Computed values

formula	space group	system	lab value	functional	remark	result
Pd3Au	I4/mmm	-	-	DFT (PBE)	-	density of states within about 0.2 eV of the Fermi level 1.405 states/eV per atom
indium	No. 225	-	In (phase not stated): band gap 0 eV (a metal, no gap)	DFT-LDA	-	theoretical band gap 0.0 eV
zinc telluride	No. 216	-	volume 28.22 Å³/atom (diffraction)	rSCAN	-	volume 28 Å³/atom
Ag2NiV2F14	C2/m	-	-	r2SCAN meta-GGA	-	magnetic moment 0.2 μB/atom
LiHTa<sub>2</sub>O<sub>6</sub>	No. 146	-	-	DFT (PBEsol)	-	theoretical smallest direct gap 3.670 eV
TiReSe<sub>4</sub>	No. 187	-	-	r2SCAN meta-GGA	doubtful: it includes the strain energy of another functional's geometry	formation energy -0.7 eV/atom
CdZn<sub>5</sub>S<sub>5</sub>Se	No. 156	-	-	SCAN	-	electron effective mass 0.17 m_e
ordered Ge<sub>1.5</sub>Si<sub>1.5</sub>N<sub>4</sub>	No. 6	-	-	HSE06@PBE	-	theoretical band gap 4.8 eV
PZT 50/50	No. 99	uniaxial strain ∥ [001]: -1%	-	CHGNet 0.3.0+D3(BJ) (machine-learned potential)	-	volume 14 Å³/atom
ordered PbS<sub>0.5</sub>Se<sub>0.5</sub>	No. 123	(001)-plane biaxial strain: +2.4%, cell clamped out of plane	-	PET-MAD-S 1.6 (machine-learned potential)	-	energy relative to the unstrained cell 12.84 meV/atom; mean in-plane stress, positive in tension 2.844 GPa
ordered In<sub>0.75</sub>Al<sub>0.25</sub>N	No. 6	-0.75% (100) biaxial strain	-	PET-OMat-S (machine-learned potential)	-	volume 14 Å³/atom
thortveitite (scandium disilicate)	-	-	-	HSE06 hybrid DFT	-	theoretical band gap 6.5 eV
Al3P2As	P3m1	-1% uniaxial strain along [0001]	-	DFT (PBE)	-	mean transverse strain 0.196 %
cadmium iodide	-	2D form, +1% equibiaxial in-plane strain	-	HSE06@PBE	-	electron affinity 3.6 eV
Ruddlesden–Popper Sr<sub>2</sub>FeO<sub>3</sub>F	-	-0.5% (001) biaxial strain	-	DFT (PBE)	-	largest spin moment on one atom 3.483 μB; mean in-plane stress, positive in tension -0.953 GPa
ordered Sn<sub>0.25</sub>Si<sub>0.625</sub>Ge<sub>0.125</sub>	No. 156	-	-	r2SCAN meta-GGA	-	volume 24 Å³/atom